| Crystal | Space group | Case | Functional | Remark | Result | lab value |
|---|---|---|---|---|---|---|
| Nb₆VZn | I4/mmm | - | r²SCAN+SOC | - | DOS within ~0.2 eV of EF 1.181 states/eV per atom | - |
| Al₃As₆BiGa₂ | P3m1 | - | LDA | without LO-TO splitting | ω_max(Γ) 361 cm⁻¹ | - |
| IrPt3 | Cmmm | - | PET-OMat-S (machine-learned potential) | - | atomic volume 15.3 Å³ per atom | - |
| CaLaTi2O6 | R32 | - | GGA-PBEsol | without LO-TO splitting | ω_max(Γ) 733 cm⁻¹ | - |
| Cd₂SnTe₆Zn₃ | P3m1 | - | mTASK | - | calculated energy band gap 1.49 eV | - |
| GaAlSb2 | Pmm2 | - | r²SCAN | doubtful | electron effective mass 0.15 m0 | - |
| ordered BaZr₀.₅Ti₀.₅Se₃ | Fm-3m | - | MACE-MPA-0 (machine-learned potential) | - | B0 53 GPa | - |
| Co₃CuTi₄ | Pmmm | [100]–[010] shear strain: +3% | r²SCAN+rVV10 | doubtful | net magnetic moment μ 0.22 μB/atom | - |
| Cl₂LaSe₂ | C2/m | - | HSE06+D3(BJ) | doubtful | electron effective mass 0.43 m0 | - |
| ordered Sr₀.₈Ca₀.₂O | I4/m | - | GGA-PBEsol | - | B0 97 GPa | - |
| AsLaRh | I4₁md | biaxial ε∥ = -2.25%, (001) plane | HSE | - | atomic volume 21.3 Å³ per atom | unstrained AsLaRh (I41md): volume = 21.84 Å³/atom (diffraction) |
| LaZnPO | R-3m | - | DD-RSH-CAM | - | calculated minimum vertical band gap 2.254 eV | LaZnPO (P4/nmm): band gap = 1.5 eV (approximate) |
| CHf₄N₃ | Cmmm | - | r²SCAN | - | atomic volume 11.7 Å³ per atom | - |
| Ba2InGa3 | Cm | - | HSEsol | - | DOS within ~0.2 eV of EF 0.113 states/eV per atom | - |
| AgPd | P-6m2 | - | r²SCAN | - | DOS within ~0.2 eV of EF 0.455 states/eV per atom; average Fermi velocity 6.877 10⁵ m/s; Voigt–Reuss–Hill shear modulus 45.98 GPa; Hill Young's modulus EH 124.5 GPa; C11 214.3 GPa; C12 113.3 GPa | - |
| HNaS | P2₁/m | - | HSE | - | calculated minimum vertical band gap 4.344 eV | - |